Computed values

Calculations on Ru2C3 (P63/mmc) (on the lattice of Ru2B3) with PBEsol yield a density of states within about 0.2 eV of the Fermi level of 0.682 states/eV per atom. In the lab, ZnO (F-43m) shows a band gap of 3.27 eV (zinc blende). Calculations on zinc(II) oxide (ZnO) (No. 216) with LDA yield a calculated smallest direct gap of 0.575 eV. Calculations on FePtP (P-62m) with AM05 yield a density of states within about 0.2 eV of the Fermi level of 0.915 states/eV per atom, a spin polarisation near the Fermi level of -44.94 % and a largest spin moment on one atom of 2.376 μB. As measured, SnO2 (P42/mnm) has a band gap of 3.6 eV (300 K, optical). With PBE, we obtain for stannic oxide (SnO2) (No. 180) a calculated band gap of 1.8 eV. Calculations on GaIn2SeS3 (No. 156) with r2SCAN+D3(BJ) yield a volume of 25 Å³/atom. With LDA, we obtain for SiGe (P-3m1) (-1.5% uniaxial strain along [0001]) a mean electron effective mass of 0.25 m_e. Calculations on lutetium nickel borocarbide (LuNi2B2C) (No. 139) with PBE yield a density of states within about 0.2 eV of the Fermi level of 0.492 states/eV per atom. With rev-vdW-DF2, we obtain for Ga2InB2P5 (No. 119) (ε_biax = +0.5% in the (001) plane) a calculated smallest direct gap of 0.457 eV. With PET-MAD-S 1.6+D3(BJ) (machine-learned potential), we obtain for PbSi2C3 (No. 44) (under uniaxial strain of +2.4% in the [010] direction) an energy relative to the unstrained cell of 7.455 meV/atom and a uniaxial stress, positive in tension of 7.865 GPa. Calculations on Cu2CoPtAl4 (Cmmm) (+1% biaxial strain in the (100) plane) with PBEsol yield a longest distance from Pt to its first shell of neighbours of 2.994 Å and a strain normal to the (100) plane of -1.409 %. Experimentally, Si3N4 (phase not stated) has an electronic permittivity of 4. With LDA, we obtain for willemite-II trisilicon tetranitride a mean electronic relative permittivity of 4.692. With PBE, we obtain for B1 chromium monocarbide a density of states within about 0.4 eV of the Fermi level of 1.045 states/eV per atom. Calculations on a sheet of NbPtS4 (+4.8% biaxial strain in its plane) with PBE (remark: doubtful: the average over energy may be far from the value at the Fermi level itself, and can even change the other way) yield a density of states within about 0.2 eV of the Fermi level of 0.561 states/eV per atom. With MACE-MPA-0 (machine-learned potential), we obtain for PdP2 (C2/c) a lowest optical phonon at the zone centre (negative if imaginary) of 138.9 cm⁻¹. Calculations on Al4TeSe2S (No. 156) with PBE+D3(BJ) yield a mean electron effective mass of 0.46 m_e. Calculations on Mo2Nb2Se5Te3 (No. 156) with PBE+D3(BJ) yield a density of 7.249 g/cm³, a mean distance to the nearest neighbour of 2.612 Å, a lattice constant a of 3.423 Å, a lattice constant c of 26.09 Å and a mean distance from the Nb site to its 6 nearest neighbours of 2.678 Å. With MACE-MPA-0 (machine-learned potential), we obtain for A15 PtMo3 (-2.4% strain along [111], no Poisson relaxation) an energy relative to the unstrained cell of 11.56 meV/atom and a uniaxial stress, positive in tension of -10.39 GPa. Calculations on AsPSeTe2 (R3m) with PBE+D3(BJ) yield a calculated band gap of 0.3 eV. Calculations on SnGeSeTe (No. 6) with GW (G0W0@PBEsol) yield a calculated smallest direct gap of 0.869 eV. Calculations on Mg2Sb2Te5 (No. 164) with rev-vdW-DF2 (remark: doubtful: it includes the strain energy of another functional's geometry) yield a formation energy of -0.4 eV/atom. Calculations on Li6O2ClI (No. 123) with PBE+D3(BJ) yield a formation energy of -1.9 eV/atom. Calculations on Nb2YLaO8 (No. 5) with MACE-MPA-0 (machine-learned potential) (remark: without LO-TO splitting) yield a highest zone-center phonon frequency of 767 cm-1. With r2SCAN+SOC, we obtain for a 2D slab of titanium(IV) sulfide (TiS2) (at the lattice parameters of TiSe2) a lowest optical phonon at the zone centre (negative if imaginary) of 85.54 cm⁻¹. In experiments on PbS (Fm-3m), the smallest direct gap is 0.41 eV (rocksalt, 300 K, direct). With GW (G0W0@PBE), we obtain for galena (lead sulphide) (No. 225) a calculated smallest direct gap of 0.786 eV.